Calculated properties

Calculations on CuIr [I4₁/amd] with MS-B86bl yield an average volume per atom of 12.8 Å³/atom. With DFT-PBEsol, we obtain for Al₃NbRh₂ [P4/mmm] (+2% biaxial strain in the (001) plane) an average volume per atom of 14.5 Å³/atom. With DFT-HSE06, we obtain for Ca₃P₄Ru₄Sr [I4mm] an average volume per atom of 22.1 Å³/atom. Calculations on WNi6Zn [P4/mmm] (+2% biaxial strain in the (001) plane) with DFT (LDA) yield an average volume per atom of 11.1 Å³/atom. In experiments on unstrained ZnS (4-layer polytype, P63mc), the volume is 19.81 Å³/atom (diffraction). With PET-MAD-S 1.6 (machine-learned potential), we obtain for 4H-zinc sulfide (-1% uniaxial strain along [11-20]) an average volume per atom of 19.5 Å³/atom. With DFT-r2SCAN, we obtain for RuTi₂ [Cmcm] an average volume per atom of 15.2 Å³/atom. Calculations on chalcopyrite AgFeSe₂ with DFT-r2SCAN yield an average volume per atom of 24.0 Å³/atom. Experimentally, unstrained NbS (P63/mmc) has a volume of 15.42 Å³/atom (diffraction). Calculations on NiAs-type niobium monosulfide [P6₃/mmc] (+1.5% biaxial strain in the (10-10) plane) with DFT-PBEsol yield an average volume per atom of 15.3 Å³/atom.